Calculated properties

compound & space group & case & method & remark & result & lab value \\
\hline
ZrHfCO & P3m1 & - & PBEsol & - & density of states within about 0.2 eV of the Fermi level 0.241 states/eV per atom; mean Fermi velocity 4.205 10⁵ m/s; shear modulus (Hill average) 129.7 GPa; Young's modulus (Hill average) 324.8 GPa; elastic constant C11 440.3 GPa; elastic constant C12 116.7 GPa & - \\
CsCl-type RuSi & Pm-3m & - & LDA & doubtful & density of states within about 0.2 eV of the Fermi level 0.133 states/eV per atom & - \\
PbAgLi2 & F-43m & - & PBEsol & - & density of states within about 0.2 eV of the Fermi level 0.264 states/eV per atom; mean Fermi velocity 10.23 10⁵ m/s; shear modulus (Hill average) 19.72 GPa; Young's modulus (Hill average) 52.03 GPa; elastic constant C11 56.47 GPa; elastic constant C12 43.64 GPa & - \\
C15 ZrMo2 & Fd-3m & - & WC+SOC & - & density of states within about 0.2 eV of the Fermi level 0.551 states/eV per atom & - \\
rock-salt ScAs & Fm-3m & - & PBE & - & density of states within about 0.2 eV of the Fermi level 0.135 states/eV per atom; shear modulus (Hill average) 53.82 GPa; Young's modulus (Hill average) 133.6 GPa; elastic constant C11 192.3 GPa; elastic constant C12 32.69 GPa; elastic constant C44 41.13 GPa & - \\
SnS & P42/mmc & - & revPBE & - & density of states within about 0.2 eV of the Fermi level 0.483 states/eV per atom; mean Fermi velocity 4.934 10⁵ m/s & - \\
B1 LuS & - & - & r2SCAN & - & density of states within about 0.2 eV of the Fermi level 0.404 states/eV per atom; mean Fermi velocity 9.638 10⁵ m/s; Drude plasma energy (mean over directions) 7.388 eV; resistivity times mean free path, ρλ (mean over directions) 9.355 10⁻¹⁶ Ω m² & - \\
Pt2Ti & Cmmm & - & SCAN & - & density of states within about 0.2 eV of the Fermi level 0.582 states/eV per atom; spin polarisation near the Fermi level 42.46 %; largest spin moment on one atom 0.458 μB & - \\
B2 ZnY & Pm-3m & (001) plane strained biaxially by -1% & r2SCAN & - & density of states within about 0.2 eV of the Fermi level 0.903 states/eV per atom; mean Fermi velocity 3.751 10⁵ m/s; Drude plasma energy (mean over directions) 4.478 eV; Drude plasma energy (in the basal plane) 4.417 eV; Drude plasma energy (along c) 4.599 eV; resistivity times mean free path, ρλ (mean over directions) 11.31 10⁻¹⁶ Ω m² & - \\
Ru2TaTi & P-6m2 & - & r²SCAN+SOC & - & density of states within about 0.2 eV of the Fermi level 0.922 states/eV per atom; mean Fermi velocity 3.581 10⁵ m/s & - \\
CuW3 & Pm-3m & - & PBEsol & - & density of states within about 0.2 eV of the Fermi level 0.533 states/eV per atom; mean Fermi velocity 6.306 10⁵ m/s; Drude plasma energy (mean over directions) 6.572 eV; resistivity times mean free path, ρλ (mean over directions) 8.116 10⁻¹⁶ Ω m² & - \\
alpha-NiS & P63/mmc & - & RPBE & - & density of states within about 0.2 eV of the Fermi level 0.691 states/eV per atom & - \\
Al & Fm-3m & -1% biaxial strain in the (110) plane & RPBE & - & density of states within about 0.2 eV of the Fermi level 0.408 states/eV per atom; mean Fermi velocity 14.42 10⁵ m/s; Drude plasma energy (mean over directions) 12.48 eV; resistivity times mean free path, ρλ (mean over directions) 5.031 10⁻¹⁶ Ω m² & unstrained Al (Fm-3m): plasma energy = 12.5 eV (Drude fit to optical data), product of resistivity and mean free path = 7.6 10⁻¹⁶ Ω m² (single crystal, by Fuchs' model, residual resistivity against thickness) \\
CrB-type YSi & Cmcm & - & PBE & - & density of states within about 0.2 eV of the Fermi level 0.537 states/eV per atom & - \\
B1 ScS & - & (111) plane strained biaxially by +1% & r2SCAN & - & density of states within about 0.2 eV of the Fermi level 0.520 states/eV per atom; mean Fermi velocity 7.379 10⁵ m/s; Drude plasma energy (mean over directions) 6.586 eV; Drude plasma energy (in the basal plane) 6.576 eV; Drude plasma energy (along c) 6.605 eV; resistivity times mean free path, ρλ (mean over directions) 8.855 10⁻¹⁶ Ω m² & - \\
beta′-ZnCu & - & (111) plane strained biaxially by +1% & LDA & - & density of states within about 0.2 eV of the Fermi level 0.244 states/eV per atom; mean Fermi velocity 12.99 10⁵ m/s & - \\
AlZr3 & Pm-3m & - & revPBE & - & density of states within about 0.2 eV of the Fermi level 0.767 states/eV per atom; mean Fermi velocity 3.126 10⁵ m/s & - \\
RhIn & Pm-3m & using the YRh cell parameters & PBEsol & - & density of states within about 0.2 eV of the Fermi level 0.686 states/eV per atom; mean Fermi velocity 3.635 10⁵ m/s; Drude plasma energy (mean over directions) 4.370 eV; resistivity times mean free path, ρλ (mean over directions) 12.88 10⁻¹⁶ Ω m² & - \\
CuZr & P4/nmm & - & rev-vdW-DF2 & - & density of states within about 0.2 eV of the Fermi level 0.599 states/eV per atom; mean Fermi velocity 4.877 10⁵ m/s & - \\
ε-Ti2N & P42/mnm & +2.4% axial strain along [110] at fixed cross-section & PBE & - & density of states within about 0.2 eV of the Fermi level 0.491 states/eV per atom & - \\
CuMo & P4/mmm & - & r2SCAN & - & density of states within about 0.2 eV of the Fermi level 0.656 states/eV per atom; mean Fermi velocity 5.774 10⁵ m/s; Drude plasma energy (mean over directions) 7.639 eV; Drude plasma energy (in the basal plane) 8.758 eV; Drude plasma energy (along c) 4.652 eV; resistivity times mean free path, ρλ (mean over directions) 6.178 10⁻¹⁶ Ω m² & - \\
niccolite (NiAs) & - & - & r2SCAN & - & density of states within about 0.2 eV of the Fermi level 0.486 states/eV per atom; Drude plasma energy (mean over directions) 6.630 eV; Drude plasma energy (in the basal plane) 6.522 eV; Drude plasma energy (along c) 6.841 eV; resistivity times mean free path, ρλ (mean over directions) 8.646 10⁻¹⁶ Ω m²; resistivity times mean free path, ρλ (in the basal plane) 9.058 10⁻¹⁶ Ω m² & - \\
Y2C & R-3m & - & PBE & - & density of states within about 0.2 eV of the Fermi level 0.913 states/eV per atom; mean Fermi velocity 2.185 10⁵ m/s & - \\
Ga3Nb & I4/mmm & - & r2SCAN & - & density of states within about 0.2 eV of the Fermi level 0.134 states/eV per atom & - \\